Crystal	Space group	experimental value	Method	Volume [Å³/atom]
MgV2F6	P1	-	r²SCAN+U	12.0
CaHfO3	Cmcm	-	r²SCAN+rVV10	12.3
SrInC6Se2	P3	-	r²SCAN+rVV10	18.1
LiCuAl2Se4	Pc	-	r²SCAN+rVV10	22.1
intermetallic LiBaCa	P63/mmc	-	DFT (r2SCAN)	43.7
strontium rhodium oxide SrRh3O6	P-31m	-	DFT (r2SCAN)	14.1
BeZrO2S	C2221	-	DFT (PBE)	11.2
phosphoryl bromide	Pnma	volume 29.13 Å³/atom (diffraction)	HSE06+D3	28.6